Computed values

| crystal | space group | system | experiment | method | remark | ε(0) |
|---|---|---|---|---|---|---|
| AlSb (aluminum antimonide) | - | biaxially strained by +2.4% in the (111) plane | unstrained AlSb (F-43m): static permittivity = 11 (300 K) | PBEsol | doubtful | 14.0 |
| NbNO | I41md | at 16 GPa | - | PBE | - | 52.8 |
| CaO (calcium oxide) | - | - | static permittivity = 11.96 | r2SCAN+D3(BJ)-ATM | - | 13.7 |
| diamond (carbon) | - | biaxially strained by -0.5% in the (111) plane | unstrained C (diamond, Fd-3m): static permittivity = 5.5 | PBEsol | - | 5.9 |
| Mg3PAs | Pmm2, no. 25 | biaxially strained by +3% in the (001) plane | - | PBEsol | doubtful | 14.5 |
| matlockite-type SrFCl | - | - | static permittivity = 8.2 (in the basal plane) | PBE | - | 10.0 |
| Ca2ZrTiO6 | P4mm, no. 99 | - | - | PBEsol | - | 25.9 |
| ScGaN2 | P3m1 | on the lattice of ScAlN2 | - | PBE | - | 12.5 |
| LaCuOSe | P4/nmm | +2% biaxial strain in the (001) plane, other dimensions held | - | PBE | - | 28.6 |
| KH2PO3Se | Cm, no. 8 | - | - | PBEsol | - | 6.9 |
| GaAlB2N4 | Cm | -3% uniaxial strain along [001] | - | PBEsol | - | 10.4 |
| wurtzite boron arsenide | P63mc, no. 186 | - | - | PBEsol | - | 9.8 |
| zinc-blende AlP | F-43m | - | static permittivity = 9.8 (zincblende, 298 K) | PBEsol | - | 10.5 |
| ordered AlP0.75As0.25 | Amm2, no. 38 | -1.2% axial strain in the [010] direction | - | r²SCAN | - | 9.6 |
| CsBr (cesium bromide) | Pm-3m, no. 221 | constrained to the CsCl lattice | unstrained CsBr (CsCl type, Pm-3m): static permittivity = 6.51 | PBEsol | - | 6.3 |
| NaTaO3 (sodium tantalate) | R3c, no. 161 | - | NaTaO3 (Pnma): static permittivity = 113.8 (polycrystal, microwave measurement at 3.52 GHz) | r²SCAN | - | 90.6 |